Simulation summary

1. CaCuMgSi<sub>2</sub> in I-4m2, constrained to the CaAgMgSi<sub>2</sub> lattice: HSE06 lowest optical phonon at the zone centre (negative if imaginary) 102.7 cm⁻¹
2. hexagonal-diamond Ge in P63/mmc, +1% uniaxial strain along [1-100]: vdW-DF3-opt2 (remark: without LO-TO splitting) top optical phonon 285 cm⁻¹ [lab value: unstrained Ge (4-layer polytype, P63/mmc): highest zone-centre phonon = 299 cm⁻¹ (powder, Raman)]
3. InPd in Pm-3m: mBEEF volume 17 Å³ per atom
4. C49-titanium disilicide, ε_[001] = +3%, uniaxial: rMS-RPBEl density of states within about 0.2 eV of the Fermi level 0.264 states/eV per atom, energy relative to the unstrained cell 10.53 meV/atom, uniaxial stress, positive in tension 7.816 GPa